Calculated properties

With DFT (PBEsol), we obtain for Gd3ScO (space group Pm-3m) (+2.4% biaxial strain in the (001) plane) (remark: not the ground state) a calculated band gap of 0.00 eV.
With HSE06 hybrid DFT, we obtain for MgMoN₂ (space group P6₃/mmc) (biaxially strained by +1% in the (0001) plane) a calculated band gap of 1.03 eV.
With HSE06+D3(BJ), we obtain for SnHfV₂S₈ (space group P2/m) (using the SnHfNb₂S₈ cell parameters) (remark: doubtful: the cell isn't fully relaxed) a calculated band gap of 0.00 eV.
With HSE12s+SOC, we obtain for VW (space group P3̄m1) (3/3 SL) a calculated band gap of 0.00 eV.
Calculations on MgBe₅S₂Te₄ (space group P3m1) (+3% uniaxial strain parallel to [0001]) with HSE06 hybrid DFT yield a calculated band gap of 1.27 eV.
Calculations on BaMgAg2V2O8 (space group P-3) (+2.25% uniaxial strain along [1-100]) with mBJ yield a calculated band gap of 3.18 eV.
Calculations on In3AlP4 (space group I-42m) with revPBE0 yield a calculated band gap of 2.69 eV. When In3AlP4 (alloy, P63mc) is measured, the band gap is 2.05 eV (nanostructure, 300 K, cathodoluminescence).
Calculations on AgTl₄AlSe₈ (space group P4̄2m) with DFT (PBEsol) yield a calculated band gap of 0.00 eV.
Calculations on Cu₂ZnHfS₄ (space group I4̄2m) (biaxially strained by +0.8% in the (001) plane) with HSE06 hybrid DFT yield a calculated band gap of 2.39 eV.
With HSE06 hybrid DFT, we obtain for tetragonal BaO₂ a calculated band gap of 3.82 eV.
With SCAN+rVV10, we obtain for Hf₂AlC (space group R3̄m) a calculated band gap of 0.00 eV.
Calculations on GeSe (space group P4/nmm) (using the GeS cell parameters) with DFT-LDA yield a calculated band gap of 0.00 eV. Experiment gives unstrained GeSe (orthorhombic, Pnma) a band gap of 1.1 eV (indirect).